First-principles data

compound	space group	system	functional	remark	mean atomic volume [Å³ per atom]	measured
Fe3Pt2Ni	C2/m	at 9 GPa	EAM (force field)	-	11.5	-
CoPt3Ni4	Imm2	-	PET-OMat-S (machine-learned potential)	-	12.7	-
Sn2Cd2Se3Te	C2/m	-	PET-MAD-S 1.6+D3(BJ) (machine-learned potential)	-	25.8	-
Ga7AlSe5S3	P3m1	pressurized to 1 GPa	r2SCAN+D3(BJ)	-	22.7	-
Ba2SrScTi2O9	P-3m1	-	MACE-MPA-0 (machine-learned potential)	-	13.4	-
Sc2TaCo	Imm2	(010) in-plane biaxial strain of -1%	PBEsol	-	17.3	-
Zn4SSe2Te	Pmm2	pressurized to 2 GPa	PET-MAD-S 1.6 (machine-learned potential)	-	22.5	-
CBr2Se4	Pna21	pressurized to 1.5 GPa	r2SCAN+D3(BJ)	-	24.7	CBr2Se4 (Pna21) at ambient pressure: volume 26.82 Å³/atom (diffraction)
BaNi2Si	P63/mmc	-	HSE06	-	19.6	-
Ba2AlNbO6	Fm-3m	(111) in-plane biaxial strain of +1%	SevenNet-l3i5+D3(BJ) (machine-learned potential)	-	13.1	-
URuIn5	P4/mmm	-	MACE-MPA-0 (machine-learned potential)	not the ground state	23.3	-
Cd4MgO5	I4/m	-	MACE-MPA-0 (machine-learned potential)	-	12.9	-
TiSn3SSe7	Pm	-	rev-vdW-DF2	-	24.7	-
Sr3Ga2As4	C2/m	-	r2SCAN	-	27.4	-
Sn2CuIn2	C2/m	-	PBEsol	-	22.9	-
Mn3FeV2Al2	Fmmm	-	MACE-MPA-0 (machine-learned potential)	-	12.2	-